Simulation summary

r²SCAN gives WVB₂ (Amm2) a ΔEf of -0.7 eV/atom. Measurements on ZrO2 (tetragonal, P42/nmc) find an electronic permittivity of 4.9 (average over directions). r²SCAN predicts that monoclinic zirconium dioxide has an electronic dielectric constant of 4.85, a min. optical phonon freq. of 102 cm-1 and a highest zone-centre vibrational frequency including the LO shift of 806 cm-1. Meep, on r2SCAN gives MgBa₃Si₈ (R32) an extinction ratio of the wire-grid polariser at a wavelength of 193 nm of 10.7 dB and a pass-axis transmittance of the wire grid at 193 nm of 28 %. r²SCAN gives the (1 1 1) surface of CoFe₂Mn₆ (Amm2) a surface formation energy of 2.1 J m⁻². r²SCAN gives the (1 2 1) surface of Ni₃Pr₂Ge₅ (Ibam) (non-spin-polarized) a surface formation energy of 1.2 J m⁻². r²SCAN gives MgSc₂Th (P4/mmm) a shear elastic modulus of 33 GPa and an elastic modulus (E) of 80 GPa. a calculation of effective masses (r2SCAN on HSE06's structure, without spin-orbit coupling) gives GaAlI4 (Pnna) an energy separation between the CBM and the opposite-spin conduction band edge of 0.00 eV, an interband spacing to the next-higher band at the electron band edge of 0.09 eV, a smallest energy separation to the next band among states near the valence band maximum of 0.00 eV, a mh* along the lightest direction of 3.68 mₑ, a mh* along the heaviest direction of 10.82 mₑ and a magnitude of the exchange splitting of the valence band edge of 0.00 eV. r2SCAN+rVV10 predicts that SnSbTe₃ (R3m) has an atomic volume of 32 Å³ per atom. r2SCAN+rVV10 predicts that the (1 2 0) surface of wurtz-stannite CdAg₂SiS₄ (remark: perhaps lowered by a distortion) has a surface formation energy of 0.4 J m⁻². r²SCAN gives the (112̄2) surface of Pb₃Y₅ (P6₃/mcm) a WF of 3.4 eV. r2SCAN+rVV10 gives MgGa2SiN4 (Pmn21) an atomic volume of 11 Å³ per atom. r²SCAN predicts that Zr₂InTe₄ (C2/m) has a shear elastic modulus of 16 GPa and an elastic modulus (E) of 41 GPa. GGA-PBEsol predicts that the (112) surface of Zr2Ge (I4/mcm) has a WF of 3.6 eV. r²SCAN predicts that the (1 1 0) surface of CdBeGe₂As₄ (I4̄) has a surface formation energy of 0.7 J m⁻². r²SCAN predicts that GaBaGe (P6₃/mmc) has a ΔEf of -0.6 eV/atom. r2SCAN+rVV10 gives Cd₄Se₃S (I4̄2m) an atomic volume of 28 Å³ per atom. HSE predicts that RuY₆Se₅ (C2/m) has a net magnetization of 0.2 μ_B/atom. In the lab, Sr4Fe4O11 (Cmmm) shows an ordered moment of 3.55 μB (orthorhombic oxygen-vacancy-ordered perovskite, powder, for Fe, neutron diffraction). r²SCAN predicts that Sr4Fe4O11 (Cmmm) has a maximum magnetic moment on an individual atom of 3.68 μ_B, a saturation magnetisation μ_0M_s of 0.00 T and a FM stabilisation energy against the most favourable competing order of -166 meV per magnetic atom. r²SCAN gives InSc₂S (R3̄m) a Fermi velocity (RMS average) of 4.72 10⁵ m/s, an ωp,a of 3.99 eV, a plasma frequency ωp along b of 3.99 eV and a plasma frequency along the c axis of 3.02 eV. HSE gives Re₂SeS₃ (P1̄) a computed band gap of 1.6 eV. optB86b-vdW gives lead diselenide (P6₃mc) a net magnetization of 0.0 μ_B/atom. Boltzmann equation in r2SCAN predicts that Ga2GeSe (I-42d) has a r2SCAN BTE coherent share of κ_lat at room temperature of 1.87 %, a max-to-min anisotropy ratio of the phonon thermal conductivity at room temperature from r²SCAN BTE calculations of 1.03, a minimum principal component of κph(300 K) from the BTE at the r²SCAN level of 9.67 W m-1 K-1, an average relative linewidth ⟨Γ/ω⟩ at room temperature from the r2SCAN phonon Boltzmann equation of 1.15 % and a κl,avg at room temperature (r²SCAN) of 9.84 W m-1 K-1. HSE predicts that VCuK₂S₄ (Fddd) has an electron complexity factor (HSE06) of 1.8, an effective mass m* of electrons along the axis of smallest mass from the HSE06 hybrid functional of 1.75 mₑ, a largest principal electron effective mass (HSE06) of 17.52 mₑ, a smallest HSE06-calculated vertical energy difference between the electron band and the next band near the CB edge of 0.00 eV, an assured Fermi surface complexity factor for electrons from HSE06 of 1.8 and an assured electron density-of-states effective mass (HSE06) of 4.58 mₑ. GGA-PBEsol predicts that HfSc₂N₂ (R3̄m) has a ΔEf of -1.6 eV/atom. HSE predicts that Zn₂MgTe₃ (Cc) has an a-axis lattice thermal conductivity at room temperature (BTE, HSE06) of 12.49 W m-1 K-1, a lattice thermal conductivity along the b axis at room temperature from the Boltzmann transport equation with HSE06 of 11.70 W m-1 K-1, a lattice part of the thermal conductivity parallel to c at room temperature (Boltzmann transport theory, HSE06 hybrid DFT) of 12.29 W m-1 K-1, a MFP below which phonons contribute 50% of κ_lat at room temperature (HSE06, BTE) of 391.0 nm, an average isotopically pure lattice thermal conductivity at room temperature (BTE, HSE06) of 12.36 W m-1 K-1 and a proportion of heat-carrying phonon scattering due to 4-phonon interactions at room temperature (Peierls-Boltzmann equation, HSE06 hybrid functional) of 19.7 %. r²SCAN predicts that the (0001) surface of thorium(IV) nitride (R3̄m) has a surface formation energy of 1.1 J m⁻². r²SCAN gives Sr5Al5Sn (P-6m2) a computed band gap of 0.0 eV. r²SCAN predicts that Sc3AlSi2 (Immm) has an atomic volume of 19 Å³ per atom. r²SCAN gives the (1 0 0) surface of PtLa₂Si₂ (C2/m) a surface formation energy of 1.0 J m⁻². HSE06+D3 gives chalcopyrite Ga2AsP (I-42d) a net magnetization of 0.0 μ_B/atom. r²SCAN predicts that Mg₂BaO₃ (C2/m) (temperature: 300) has a c-axis κ_lat at room temperature from first-principles Boltzmann transport (r²SCAN) of 4.03 W m-1 K-1. r²SCAN gives ScTaB4 (Immm) a mass per unit volume of 7.96 g/cc, an energy above the convex hull of competing phases of -23 meV/atom, a cohesive energy of 7.07 eV/atom and a total density of states (TDOS) at EF of 0.11 per eV per atom.